Compound; Symmetry; measured; Theory; Result
rhombohedral SrCuGaAl; R3m, No. 160; -; r2SCAN; "Drude plasma frequency 4.78 eV; RMS Fermi velocity 7.09 ×10⁵ m/s; product of electrical resistivity ρ and carrier mean free path λ 16.3 ×10⁻¹⁶ Ω m²; lowest free-carrier plasma energy 4.03 eV; maximum Drude plasma frequency 5.12 eV; product of resistivity and electron mean free path along the most favourable axis 15.4 ×10⁻¹⁶ Ω m²"
rhombohedral TlBi2GaO6; R3, No. 146; -; r2SCAN; "mean Bader charge on thallium atoms 1.58 e; mean Bader charge on bismuth atoms 1.93 e; mean Bader charge on gallium atoms 1.98 e; mean Bader charge on oxygen atoms -1.23 e"
monoclinic TlH4Cl; C2/m, No. 12; -; r2SCAN+SOC; "spin-splitting energy ΔE (VB) 0.00 meV; linear-in-k valence-band spin-splitting parameter 0.00 eV Å; spin splitting of the conduction band 0.00 meV; spin-splitting strength α in the conduction band 0.00 eV Å"
rhombohedral copper(III) fluoride (CuF3); R-3c, No. 167; -; r2SCAN; "largest sphere-integrated spin magnetic moment 1.13 μ_B; average spin splitting in the highest 1 eV of occupied states 0.020 eV; mean spin-splitting energy over the first 1 eV of the unoccupied bands 0.009 eV; energy of the most stable non-altermagnetic spin configuration with respect to the most stable altermagnetic one 45 meV per magnetic atom"
triclinic Tl2HCl3; P-1, No. 2; -; r2SCAN+rVV10; calculated VBM–CBM gap 3.76 eV
CaNiGeH; P4/nmm; volume 15.52 Å³/atom (diffraction); r2SCAN; cell volume per atom 15.3 Å³/atom
Ba3Ag9Zn2; Immm; -; r2SCAN; "average volume of barium atoms by Bader partitioning 28.5 Å^3; average volume of silver atoms by Bader partitioning 24.5 Å^3; average volume of zinc atoms by Bader partitioning 19.0 Å^3"
orthorhombic MnSnOCl2; Cmcm, No. 63; -; r2SCAN+U+rVV10 shifted to the HSE06 gap; "refractive index na at 589 nm 2.22; index of refraction along b at a wavelength of 589 nm 2.11; refractive index at 589 nm for light polarized along c 2.23"
orthorhombic NbFe4B2; Cmmm, No. 65; -; r2SCAN; "interband part of Im ε(ω) at a photon energy of 0.5 eV 87; interband part of Im ε(ω) at a photon energy of 0.75 eV 65; interband part of Im ε(ω) at a photon energy of 1 eV 54; interband part of Im ε(ω) at a photon energy of 1.25 eV 37; interband part of Im ε(ω) at a photon energy of 1.5 eV 30; interband part of Im ε(ω) at a photon energy of 2 eV 21"
triclinic MnV(PO4)2; P1, No. 1; -; r2SCAN+U; "Pugh ratio (K/G) 2.57; longitudinal sound velocity vL 7.86 km/s; shear sound velocity 3.98 km/s; vm 4.46 km/s; Debye temperature θD 577 K; theoretical minimum κL 1.7 W/m-K"
orthorhombic lithium rhodanide (LiSCN); Pnma, No. 62; -; r2SCAN; electron effective mass m* 2.00 mₑ
rhombohedral Sr2CaNi7B2; R-3m, No. 166; -; r2SCAN; "Sr 4d projected DOS at the Fermi level (states/eV per Sr atom) 0.20; Ca 3d projected DOS at the Fermi level (states/eV per Ca atom) 0.069; Ni 3d projected DOS at the Fermi level (states/eV per Ni atom) 0.17; B 2p projected DOS at the Fermi level (states/eV per B atom) 0.17"